[PBEsol] zirconium palladium germanide (ZrPdGe) [Pnma, No. 62], r2SCAN structure, axes b < a < c (remark: its Fermi surface is small, so slight doping could change this greatly): resistivity–mean free path product for transport along a, constant-λ approximation = 186 ×10⁻¹⁶ Ω m², (ρ₀λ)_b, constant mean free path = 118 ×10⁻¹⁶ Ω m², ρλ along the c axis at constant λ = 195 ×10⁻¹⁶ Ω m², ρ×λ figure of merit (constant mean free path, from the isotropic average of the conductivity tensor) = 158 ×10⁻¹⁶ Ω m²
[r2SCAN+rVV10 on rescaled rev-vdW-DF2 geometries] C in place of one Si atom 5.1 Å below the Si-terminated C49-TiSi2(021) surface, axes a < c < b (remark: the same calculation in rev-vdW-DF2 missed its lab check on pure metals; the real surface would probably be partly covered by its own adatoms): ΔE_sub for C replacing Si, with μ(C) = E(CH4, gas) − 2 E(H2, gas) and μ(Si) = E(solid Si) per atom = 4.39 eV
[PBEsol] h-BN-like Al0.75Sc0.25N with 12.5% Ti and 4.17% compensating vacancies on the cation sublattice, constrained to be planar, stress-free, one quasi-random Al28Sc12Ti6N48 cell (remark: not checked against measurements): a = 3.423 Å, c-axis lattice constant = 4.264 Å
[HSE06-D3(BJ)//r2SCAN+rVV10] native oxide of molybdenum, modeled as amorphous MoO3 with 4.1 OH per nm², reaction Hf(NMe2)4 → Hf(NMe2)3* + NMe2* (Hf(NMe2)4 = tetrakis(dimethylamido)hafnium) at a full inhibitor layer of (dimethylamino)trimethylsilane (bound by SiMe3(NMe2) + H* → SiC3H9* + C2H7N; 2.7 per nm²), 1.46 nm² cell (remark: not checked against measurements; a surface atom is drawn up, over an unknown barrier; one patch of a glass that a learned potential made): reaction energy to the adsorbed products, relative to the separated reactants = -0.14 eV
[r2SCAN] a-InGaZnO4 (low density, 5.24 g/cc), In atom (bonded to 6 O; 3.86 Å from the defect) at an O vacancy holding one H (charge -1; as H on metal; the missing O was bonded to 2 In and 1 Ga; nearest metals Ga at 1.8 Å, In at 2.2 Å, In at 2.5 Å, Ga at 3.2 Å and In at 3.5 Å) (remark: such values missed their lab check, which had only other elements; a learned potential made the glass; metals trap two of the electrons, and in HSE06 such forms are almost never as stable as charge +1; includes a lasting rearrangement of the glass): ¹¹⁵In nuclear quadrupole coupling constant (C_Q) = -142 MHz, electric-field-gradient (EFG) asymmetry η = 0.42
[ωB97M-V//ωB97X-D3(BJ)] the gas-phase dissociative electron attachment e⁻ + GeCl(OEt) → Ge(OEt) + Cl⁻ (remark: not checked against measurements): E_th (thermochemical, 0 K) = 0.74 eV
[r2SCAN] β-Ga2O3 twin boundary with twin plane (-301) (remark: from thin grains and few k-points, so it can be tenths of an eV off): calculated energy gap E_g = 2.51 eV
[ωB97M-V//r2SCAN+rVV10] Ga(NMe2)3 adsorbed on hydroxylated bixbyite In2O3(111), with 3.4 bridging OH per nm², coverage 0.56 per nm², intact (remark: not checked against measurements; counts from the monomer, though the vapour can be largely dimers; a bond of the surface opens): energy of adsorption, negative when adsorption is favorable = -3.06 eV
[ωB97X-D3(BJ)] gaseous SnCl4(NMe3)⁻, doublet, anion of: tetrachloro(trimethylamine)tin: minimum Sn–Cl distance between central atom and ligand = 2.405 Å, largest Sn–Cl separation between centre and ligand = 2.533 Å, Sn–N distance = 2.683 Å, smallest ∠(Cl–Sn–Cl) = 96 deg, largest Cl–Sn–Cl bond angle = 150 deg, narrowest Cl–Sn–N angle = 82 deg
[RPBE on rescaled rev-vdW-DF2 geometries] outward diffusion of C at the Ru(10-10) surface, 1.4 C atoms/nm², from its most stable site up to 2.15 Å deep to that on the surface (remark: a lower route may have been missed): energy barrier for the entire pathway, neglecting zero-point vibrational energy = 0.15 eV
[HSE06 on r2SCAN geometries] amorphous Ga-Zn oxide (Ga:Zn = 1:1), O atom (bonded to 1 Ga and 3 Zn at 1.87 to 2.33 Å), defect-free, quenched sample 2 (remark: such values missed their lab check; a learned potential made the glass; the sign means little, as η is near 1): C_Q (e²qQ/h) of ¹⁷O = 3.78 MHz
[transition-state theory on optB88-vdW//r2SCAN+rVV10] bare (110) face of molybdenum, reaction Ru(tmm)(CO)3 → Ru(tmm)(CO)2* + CO* (Ru(tmm)(CO)3 = tricarbonyl(trimethylenemethane)ruthenium) at a full inhibitor layer of acetic acid (bound by AcOH → C2H3O* + O* + ½ H2; 3.9 per nm²), less one molecule per cell,, 1.54 nm² cell, gas at 10 Pa (remark: not checked against measurements; from a constrained structure, not a true saddle; the inhibitors move aside, over an unknown barrier; the top may be a constrained point on the way into the layer; with estimated vibrations): log10(net TOF / s⁻¹) at 150 °C, without competing reactions = -11.2, log10(net TOF / s⁻¹) at 250 °C, without competing reactions = -9.6, log10(net TOF / s⁻¹) at 350 °C, without competing reactions = -8.6
[transition-state theory on PBEsol] single Rh adatom at an Si-substituted A-type step of Rh(111), with every second edge atom replaced by Si (remark: the same calculation in r2SCAN+rVV10 missed its lab check on barriers; the adatom is metastable, as it's lower once it enters or rearranges the surface; the added element's arrangement is assumed): hop frequency per pathway for crossing the descending step at 25 °C = 11 s⁻¹, hop frequency per pathway for crossing the descending step at 100 °C = 2200 s⁻¹, hop frequency per pathway for crossing the descending step at 250 °C = 940000 s⁻¹, hop frequency per pathway for crossing the descending step at 400 °C = 2.7e+07 s⁻¹
[r2SCAN] AlB2-type ScB2: lattice constant a = 3.142 Å, c lattice constant = 3.526 Å [experiment: a = 3.15, c = 3.504 Å (single crystal, 213 K, single-crystal X-ray diffraction)]
[PBE0-D3(BJ) on r2SCAN+rVV10 geometries] amorphous Al2O3, reaction Al-O + H2 → Al-H + H-O of one molecule with one Al-O bond, lowest found in a search over such bonds (remark: barely checked against measurements; a learned potential made the glass; probably about 0.2 eV too low, to judge by coupled cluster on molecules; the search is unsure in glasses with a metal; includes a lasting rearrangement of the glass): relative TS energy ΔE_TS (w.r.t. the gas-phase reactant and guest-free glass) = 0.46 eV
[r2SCAN+rVV10] EtSH adsorbed on bare Ge(100), with buckled dimers (p(2×2)), coverage 0.78 per nm², intact (remark: this method missed its lab check): energy of adsorption, negative when adsorption is favorable = -1.19 eV
[a collision-limit estimate on CCSD(T)//PBE0-D3(BJ)] gas-phase reaction SnH3 → SnH2 + H (remark: not checked against measurements): log10 of the upper-bound first-order rate constant (s⁻¹) in the high-pressure limit at 200 °C = -5.9, log10 of the upper-bound first-order rate constant (s⁻¹) in the high-pressure limit at 300 °C = -2.1, log10 of the upper-bound first-order rate constant (s⁻¹) in the high-pressure limit at 400 °C = 0.6
[r2SCAN] amorphous In-Zn oxide (In:Zn = 1:2), O atom (neighbours Zn at 1.95 Å (which has 4 O), In at 2.04 Å (5 O), In at 2.05 Å (4 O); 5.42 Å from the defect) at an O vacancy holding one H (charge 0; as H on metal; the missing O was bonded to 1 In and 2 Zn; nearest metals Zn at 1.8 Å, Zn at 2.0 Å, In at 2.1 Å, In at 3.2 Å and Zn at 3.3 Å) (remark: not checked against measurements; a learned potential made the glass; it may ionize in a larger cell; this form is never the stable one in HSE06): isotropic ¹⁷O hyperfine constant a_iso = -66.4 MHz, principal value of A(¹⁷O) with the smallest magnitude = -56.0 MHz, intermediate-magnitude ¹⁷O A-tensor principal component = -56.2 MHz, largest-magnitude ¹⁷O A-tensor principal component = -87.1 MHz
[HSE06 + Boltzmann transport with a constant mean free path] C40 VSi2, r2SCAN structure (remark: not checked against measurements): Δρ_⊥/ρ_0 (orbital, averaged over three axes, Bλ = 100 T·nm) = 0.47 %, Δρ_⊥/ρ_0 (orbital, averaged over three axes, Bλ = 1000 T·nm) = 24 %, longitudinal Lorentz-force magnetoresistance Δρ/ρ_0 (three-axis mean, B × mean free path = 100 T nm) = 0.35 %, longitudinal Lorentz-force magnetoresistance Δρ/ρ_0 (three-axis mean, B × mean free path = 1000 T nm) = 16 %
[optB86b-vdW] bilayer of WSSe (Se-W-S from the bottom) on WSSe (S-W-Se from the bottom) sliding from AbA BcB to AbA CaC stacking, sites lettered from the bottom, anions in capitals (remark: not checked against measurements): lattice constant (fixed at the monolayer value) = 3.232 Å, change in the electrostatic potential step (top vacuum minus bottom vacuum) = 75.0 mV, magnitude of ΔP_2D/2 on switching (out-of-plane dipole per unit area) = 0.332 pC/m, second-order 2D elastic constant C11 of a single sheet = 138.3 N/m, second-order 2D elastic constant C12 of a single sheet = 26.7 N/m
[PBEsol on HSE06 geometries] β-SiC, native C interstitial, 3C polytype, charge 0, spin 1, about D2d symmetry, nucleus: Si with 4 C at 1.85 to 1.89 Å, 4.37 Å from the atom with the most spin, mean of 8 alike (remark: not a gapped ground state in this method): net unpaired spin inside the atomic Voronoi polyhedron = 0.012 electrons
[DD-PBE0] O at an interstitial site in amorphous In-Ga-Zn oxide (In:Ga:Zn = 4:1:1 at. ratio), at a site where it rests at charge 0 as a peroxide ion, with O bonded to Zn at 2.08 Å, In at 2.16 Å, and O bonded to In at 2.18 Å, In at 2.31 Å, Zn at 2.36 Å (remark: a learned potential made the glass; not checked against measurements, and a related check on crystals missed; a single hole may be bound too weakly; one site in one model): trap depth E_c − E_t (0/1-) = 0.38 eV, trap depth E_c − E_t (1-/2-) = 1.24 eV, trap level E_t − E_v (0/1-) = 2.58 eV, trap level E_t − E_v (1-/2-) = 1.73 eV
[PBE0-D3(BJ) on r2SCAN+rVV10 geometries] vitreous LaAlO3, reaction La-O + NH3 → La-NH2 + H-O of one molecule with one La-O bond, mean over 3 typical bonds (remark: barely checked against measurements; a learned potential made the glass; probably about 0.2 eV too low, to judge by coupled cluster on molecules; the search is unsure in glasses with a metal; at some sites the attacked bond doesn't fully break; at some sites a higher saddle may lie on the way): relative TS energy ΔE_TS (w.r.t. the gas-phase reactant and guest-free glass) = 1.82 eV
[r2SCAN] amorphous oxide with a metal composition of In:Ga:Zn = 5:1:6, O atom (bonded to 2 In and 1 Zn; 3.66 Å from the defect) at an O vacancy (charge +2; the missing O was bonded to 2 In and 2 Zn; nearest metals In at 2.2 Å, Zn at 2.2 Å, Zn at 2.2 Å, In at 2.3 Å and Zn at 3.6 Å) (remark: not checked against measurements; a learned potential made the glass; includes a lasting rearrangement of the glass; without the cell's charged background, about 0.2 eV higher per unit of positive charge; with the core hole its sign may differ): O 1s binding energy shift without final-state effects, relative to the O average in the defect-free film = 0.01 eV, O 1s binding energy shift in the initial-state approximation, relative to the same atom without the defect = 0.27 eV
[RPBE] C54 TiSi2(001) / about 5 Å of melt-quenched TaN / C54 TiSi2(001) junction, the lowest in energy of 3 small samples, listed from the bottom up, close-packed rows parallel, with a the shortest axis and c the longest (remark: the same calculation in r2SCAN missed its lab check; a learned potential made the glass; the film is partly ordered; the film has reacted with the leads): rigid W_sep at the weakest rigid cut = 3.24 J m⁻², rigid work of separation (between the lower TiSi2 and the TaN) = 3.97 J/m², rigid work of separation (between the TaN and the upper TiSi2) = 3.21 J/m²
[ωB97M-V without VV10//ωB97X-D3(BJ)] gaseous InCl(OH2), name: aquachloroindium: μ_tot = 3.34 D
[transition-state theory on HSE06-D3(BJ)//r2SCAN+rVV10 with a ωB97M-V cluster correction] Cl-terminated Si(001)-(2×1) except at the reaction site, reaction SiCl2(g) → SiCl2* (addition to dangling bonds; the Si atom bridges the two sites) at the two atoms of one dimer (bare Si and bare Si), 2.36 nm² cell (remark: r2SCAN+rVV10 missed its lab check on barriers; a barrierless path may exist; a lower path may exist; the saddle may be that of another motion): log10[k(400 °C)/s⁻¹], starting from the adsorbed state = 11.5, log10[k(600 °C)/s⁻¹], starting from the adsorbed state = 11.8, log10[k(800 °C)/s⁻¹], starting from the adsorbed state = 12.1, log10[k(1000 °C)/s⁻¹], starting from the adsorbed state = 12.2
[optB88-vdW//rev-vdW-DF2] CH3C(O)CHC(CH2)O* dissociation to CH2C(O)CHC(CH2)O* and H* on NiSi(010) with mixed Ni/Si termination (indexed with b < a < c) (remark: the same calculation in rev-vdW-DF2 missed its lab check): activation barrier relative to the adsorbed reactant = 0.97 eV
[r2SCAN+rVV10] otherwise clean 1 ML Ge/Si(001)-(2×1), reaction AsH2* → AsH* + H* (decomposition of an adsorbed fragment; the group's H moves to a surface Ge atom that is three or more bonds from its site, and its As atom bonds to a surface Ge atom that is two bonds from its site) at the two atoms of one dimer (Ge-AsH2 and Ge-H), 2.36 nm² cell (remark: not checked against measurements): ΔE_r (product at best site found) = -0.38 eV
[r2SCAN+rVV10//rev-vdW-DF2] Al(CH3CH(CH2)CH3)2Cl* on γ-TiAl(110) with Al termination (remark: the same calculation in rev-vdW-DF2 missed its lab check; some starts fell apart, so it may be short-lived; the slab's lower magnetic state isn't used): E_ad (negative = bound) = -1.67 eV, E_f (vs. Al(s), CH4(g), HCl(g), H2(g)) = 2.95 eV
[r2SCAN+rVV10] hydroxylated α-cristobalite SiO2(101) (single silanols, 4.9 OH/nm²), gain peak (mostly the Hf-H stretch of HfH bonded to five C, N and O) in the infrared difference spectrum (after less before, reacting groups only, field normal to the surface, 20 cm-1 line width) of the step O-Hf(C5H5)(NMe2)2* → O-HfH(C5H5)(NMe2)* + MeN=CH2 (earlier: HfCp(NMe2)3 binds at O-H and loses NMe2 as HNMe2), 1.6 nm² cell (remark: not checked against measurements; the product may have lower forms): integrated absorption intensity A gained per cell, as for one IR line of equal height = 110 km/mol
[HSE06 on r2SCAN geometries] Li_i in amorphous Al2SiO5, mean over cells' lowest sites (remark: not checked against measurements; a learned potential made the glass; charge or spin leaves the guest in some cells; an electronic state is unsure): trap level E_t − E_v (1+/0) = 5.37 eV